{"formula": "SrAg2GeS3Se", "sg": "No. 4", "xc": "r2SCAN", "hole effective mass (harmonic mean over directions) [m_e]": 0.417}
{"formula": "La3Y2LuO9", "sg": "No. 156", "case": "-1.5% isotropic strain within the (10-10) plane", "xc": "PBEsol", "average electron effective mass [m_e]": 1.94}
{"formula": "CsAlSe2O8", "sg": "P-3m1", "case": "at 8 GPa", "xc": "r2SCAN", "a [Å]": 5.188, "lattice constant c [Å]": 7.458, "volumetric mass density [g/cm³]": 4.258, "mean nearest-neighbour distance [Å]": 1.754, "average nearest-neighbor distance at the 12-coordinate Cs site [Å]": 3.010}
{"formula": "Au4Ga3Pb3", "sg": "No. 156", "xc": "r2SCAN", "atomic volume [Å3/atom]": 23}
{"formula": "PtNi3O6", "sg": "No. 146", "xc": "HSE06", "remark": "not the ground state; doubtful: it includes the strain energy of another functional's geometry", "formation enthalpy [eV per atom]": -1.0}
{"formula": "HfZrSn2S8", "sg": "No. 12", "case": "-1.2% isotropic strain within the (001) plane", "xc": "r2SCAN", "atomic volume [Å3/atom]": 23}
{"formula": "PbSn4Se5", "sg": "No. 12", "case": "+2.4% biaxial (001) strain at constant perpendicular cell length", "xc": "rSCAN", "calculated band gap [eV]": 0.0}
{"formula": "In3Al2B3P8", "sg": "P222", "case": "-1% biaxial strain in the (010) plane", "xc": "r2SCAN", "atomic volume [Å3/atom]": 18}
{"formula": "vanadium(II) selenide (VSe)", "sg": "No. 194", "case": "+2% biaxial (0001) strain at constant perpendicular cell length", "xc": "HSE06", "remark": "not the ground state", "calculated band gap [eV]": 1.4}
{"formula": "Sn2HfO4", "sg": "No. 135", "xc": "vdW-DF3-opt2", "atomic volume [Å3/atom]": 17}
{"formula": "LiTiPb2O6", "sg": "No. 146", "xc": "PBEsol", "remark": "without LO-TO splitting", "highest-frequency Γ mode without LO–TO splitting [1/cm]": 630}
{"formula": "SnS2", "case": "sheet", "xc": "PET-OMAD-S (machine-learned potential)", "remark": "without LO-TO splitting", "highest-frequency Γ mode without LO–TO splitting [1/cm]": 351}
{"formula": "Ge2SiN4", "sg": "I-42d", "case": "+1% uniaxial strain along [001]", "xc": "PET-OMAD-S (machine-learned potential)", "energy relative to the unstrained structure [meV per atom]": 0.560, "longitudinal stress in uniaxial tension (+) or compression (−) [GPa]": 1.696}
{"formula": "MnRhAs", "sg": "No. 189", "case": "↑↑ spin arrangement", "experiment": "MnRhAs (hexagonal Fe2P-type, P-62m): ordered moment 3.55 μB (for Mn, 6 K, neutron diffraction)", "xc": "PBEsol+SOC", "density of electronic states g(E) within roughly 0.2 eV on either side of the Fermi level [states/eV per atom]": 0.480, "maximum local spin moment [μB]": 3.266, "maximum magnitude of the site-projected orbital moment [μB]": 0.019}
{"formula": "SrScPt2Ga2", "sg": "No. 164", "xc": "PBEsol", "minimum optical phonon frequency ω_min at the Γ point (imaginary modes negative) [1/cm]": 63.68}
{"formula": "germanium disulphide (GeS2)", "sg": "No. 122", "case": "-1.5% strain applied along the [001] axis", "experiment": "unstrained GeS2 (I-42d): volume 22.88 Å³/atom (diffraction)", "xc": "r2SCAN", "atomic volume [Å3/atom]": 24}
{"formula": "NiAu2InBi", "sg": "No. 156", "xc": "MACE-MPA-0 (machine-learned potential)", "Hill shear modulus [GPa]": 5.11, "aggregate Young's modulus Y (VRH) [GPa]": 14.90, "C11 [GPa]": 74.89, "C12 [GPa]": 66.35, "C13 [GPa]": 44.46, "C33 [GPa]": 72.99}
{"formula": "B2Al5P7", "sg": "No. 160", "case": "P = 2 GPa", "xc": "r2SCAN", "average electron effective mass [m_e]": 0.41}
{"formula": "GaIn3AlN5", "sg": "No. 160", "xc": "r2SCAN", "atomic volume [Å3/atom]": 14}
{"formula": "Ni7Mg", "sg": "No. 225", "case": "-1% isotropic strain within the (001) plane", "xc": "WC", "density of electronic states g(E) within roughly 0.2 eV on either side of the Fermi level [states/eV per atom]": 1.226, "degree of spin polarisation around E_F [%]": -64.62, "maximum local spin moment [μB]": 0.502}
{"formula": "Ti2NbAl", "sg": "P4/mmm", "case": "on the lattice of Ti2MoAl", "xc": "mBEEF", "density of electronic states g(E) within roughly 0.2 eV on either side of the Fermi level [states/eV per atom]": 0.953, "mean carrier speed at the Fermi energy [10⁵ m/s]": 3.646}
{"formula": "As2Sb2S3Te3", "sg": "No. 10", "xc": "rev-vdW-DF2", "formation enthalpy [eV per atom]": -0.1}
{"formula": "Na2ZnSiSe4", "sg": "No. 82", "case": "P = 6 GPa", "xc": "HSE06", "calculated band gap [eV]": 3.3}
{"formula": "Ca2B2SiO7", "sg": "P-421m", "experiment": "volume 10.19 Å³/atom (diffraction)", "xc": "PBEsol", "atomic volume [Å3/atom]": 10}
{"formula": "Sr3AlO4F", "sg": "No. 140", "xc": "HSE06", "calculated min. direct gap [eV]": 6.280}
{"formula": "MgCu2-type erbium dialuminide", "case": "+0.8% isotropic strain within the (001) plane", "xc": "SevenNet-0 (machine-learned potential)", "atomic volume [Å3/atom]": 20}
{"formula": "MoZrTi2O8", "sg": "No. 89", "xc": "rMS-RPBEl", "net spin moment [μB/atom]": 0.2}
{"formula": "LiLu2OsO6", "sg": "No. 14", "xc": "PBEsol", "maximum local spin moment [μB]": 1.952}
{"formula": "Ti4O5", "sg": "No. 87", "case": "-2% isotropic strain within the (001) plane", "xc": "PBEsol", "atomic volume [Å3/atom]": 9}
{"formula": "Fe6IrSi", "sg": "R-3m", "xc": "PBEsol", "remark": "doubtful: two programs disagree under PBEsol", "density of electronic states g(E) within roughly 0.2 eV on either side of the Fermi level [states/eV per atom]": 0.884, "degree of spin polarisation around E_F [%]": -14.06}
{"formula": "Hf2TiBi", "sg": "No. 63", "xc": "SOGGA11", "density of electronic states g(E) within roughly 0.2 eV on either side of the Fermi level [states/eV per atom]": 1.127}
{"formula": "CoCu7", "sg": "No. 187", "xc": "BLYP", "density of electronic states g(E) within roughly 0.2 eV on either side of the Fermi level [states/eV per atom]": 0.694, "degree of spin polarisation around E_F [%]": -54.95, "maximum local spin moment [μB]": 1.154}